Calculated properties

Hf1 S4 V1 [P$\bar{3}$m1, trigonal], (0001) plane strained biaxially by -1.2% | rev-vdW-DF2 | volume 19.2 Å³ per atom
C2 Ge1 Si3 [Cm, monoclinic], (001) plane strained biaxially by -2.4% | DFT-PBEsol (remark: doubtful) | density of states within about 0.4 eV of the Fermi level 0.149 states/eV per atom | energy relative to the unstrained cell 12.24 meV/atom | mean in-plane stress, positive in tension -5.065 GPa
monoclinic sodium hydroxide, (001) plane strained biaxially by -2% | DFT-r2SCAN (remark: doubtful) | hole mass (harmonic mean over directions) 1.478 m_e
ScYAl2N4 [Pm] | DFT-PBE | volume 13.5 Å³ per atom
TiSn3S8 [R-3m] | DFT-PBEsol | density 4.114 g/cm³ | mean distance to the nearest neighbour 2.497 Å | lattice constant a 7.323 Å | lattice constant c 17.22 Å | mean distance from the Ti site to its 6 nearest neighbours 2.448 Å
Ge1 O8 Si2 Sn1 [P321, trigonal], P321 site ordering, fraction of unlike pairs = 100% | DFT-r2SCAN (remark: doubtful: it includes the strain energy of another functional's geometry) | energy relative to the P3 order -0.023 meV/atom
CsCl-type potassium iodide, (110) in-plane biaxial strain of +2.4%, no out-of-plane cell relaxation | HSE06@PBE | theoretical band gap 4.17 eV [experimental value: unstrained KI (Fm-3m): optical gap 5.8 eV (lowest absorption peak)]
wurtzite aluminum nitride | MEAM (force field) | bulk modulus 236 GPa [experimental value: bulk modulus 194 GPa (4-coordinated)]
MgZnO2 [C2/m], +1% uniaxial strain along [010] | r²SCAN+D3(BJ)-ATM | theoretical smallest direct gap 2.735 eV [experimental value: MgZnO2 (alloy, P63mc): band gap 4.5 eV (film)]
Sc2Al3In3O12 [R3] | RPBE | hole mass (harmonic mean over directions) 3.528 m_e
YNbO4 [P21], -3% biaxial strain in the (001) plane | rev-vdW-DF2 | theoretical smallest direct gap 2.883 eV [experimental value: unstrained YNbO4 (C2/c): band gap 4.4 eV (transmittance)]
Co1 Fe7 [Im$\bar{3}$m, cubic], (001) plane strained biaxially by -2.4% | PET-OMat-S (machine-learned potential) | volume 11.2 Å³ per atom
W2GeSi3 [Aem2] | SCAN (remark: doubtful: it includes the strain energy of another functional's geometry) | formation energy -0.17 eV per atom
C2 Mo1 W1 [Pmm2, orthorhombic], [100]–[010] shear strain: +2.25% | DFT-PBEsol | mean distance to the nearest neighbour 2.167 Å | shortest distance from Mo to its first shell of neighbours 2.168 Å | longest distance from Mo to its first shell of neighbours 2.210 Å
4H-Ge [P63/mmc] | DFT (LDA) | lowest optical phonon at the zone centre (negative if imaginary) 50.38 cm⁻¹
tetragonal Nb$_{4}$N$_{3}$, (110) plane strained biaxially by -0.75% | PET-OMat-S (machine-learned potential) | volume 12.1 Å³ per atom
Al1 As1 Ga1 N1 [P3m1, trigonal] | DFT-PBE | formation energy -0.27 eV per atom
zinc silicate-II, (001) in-plane biaxial strain of -3%, no out-of-plane cell relaxation | GLLB-SC | theoretical smallest direct gap 5.361 eV [experimental value: unstrained Zn2SiO4 (willemite, R-3): band gap 5.4 eV]
Ge3 Ti5 [P6$_{3}$/mcm, hexagonal], under uniaxial strain of +3% in the [0001] direction, other dimensions fixed | SevenNet-0 (machine-learned potential) | energy relative to the unstrained cell 8.034 meV/atom | uniaxial stress, positive in tension 5.108 GPa
Bi2 Mn1 Te4, nanosheet, strained +1.6% along both in-plane axes | PBE+U | largest spin moment on one atom 4.511 μB
MnPS3 [C2/m], +1.5% uniaxial strain along [010] | r²SCAN+rVV10 | longest distance from S to its first shell of neighbours 2.029 Å | mean transverse strain -0.307 %
In2 Ni3 [R$\bar{3}$m, rhombohedral] | DFT-PBE | density of states within about 0.2 eV of the Fermi level 0.506 states/eV per atom
Co2 Fe6 Ni3 Pt1 [Pm, monoclinic] | EAM (force field) | lowest optical phonon at the zone centre (negative if imaginary) 85.56 cm⁻¹
Pt4GeSi3 [Pm] | DFT-PBE | volume 15.8 Å³ per atom